DFT results

compound & symmetry & case & theory & remark & result & measured \\
\hline
Pb4SnS4Se & R3m, #160 & antimony at the lead position (Sb_Pb) (site 3 of 4), with 25% antimony & PBE & - & lattice constant a 4.210 Å; lattice constant c 52.36 Å; mean distance from the doped site to its 6 nearest neighbours 2.889 Å; change in volume per atom -1.679 % & - \\
CoNiGeSi & Pmc21 & (010) surface, 17.2 Å film & LDA & - & mean distance to the nearest neighbour 2.248 Å; distance between the film's outermost nuclei 16.05 Å; shortest distance between two atoms 2.176 Å & - \\
GeSi2C2Sn & I-4m2, #119 & neutral interstitial carbon (C_i), 54 atoms per supercell, pure elements as reference & MACE-MPA-0 (machine-learned potential) & doubtful: it relaxed to a cell whose proportions differ from the given one's by over 8% & formation energy 2.6 eV & - \\
kesterite Cu2ZnSnS4 & - & neutral copper monovacancy (V_Cu) (site 2 of 2), 32 atoms per supercell, pure elements as reference & PBEsol & - & formation energy 0.9 eV & - \\
ZrSiC2 & P63mc & (11-20) surface, 8.3 Å film & PBE & - & mean distance to the nearest neighbour 1.936 Å; distance between the film's outermost nuclei 6.971 Å; shortest distance between two atoms 1.791 Å & - \\
fcc Co(001) surface & - & thickness t = 5.3 Å & PW91 & - & net magnetic moment 1.8 μB per atom & - \\
vacancy-ordered double perovskite Cs2PtCl6 & - & - & r2SCAN & - & volume 31 Å³ per atom & volume = 29.35 Å³/atom (diffraction) \\
1T-TaS2 & - & bismuth at the tantalum position (Bi_Ta), with 25% bismuth & LDA & - & density of states within about 0.4 eV of the Fermi level 0.352 states/eV per atom & - \\
B1 ScS & - & - & r2SCAN & - & volume 18 Å³ per atom & volume = 17.23 Å³/atom (diffraction) \\
PbMoO4 & C2/c, #15 & neutral oxygen monovacancy (V_O), 24 atoms per supercell, pure elements as reference & PBE & doubtful: it includes the strain energy of another functional's geometry & formation energy 5.1 eV & - \\
face-centered cubic Ru(001) surface & - & thickness t = 15.2 Å & PET-OMat-S (machine-learned potential) & - & surface energy 2.9 J/m² & - \\
rock-salt HfN(001) surface & Fm-3m, #225 & thickness t = 6.8 Å & PBE & - & work function 2.3 eV & HfN (Fm-3m): work function = 3.7 eV \\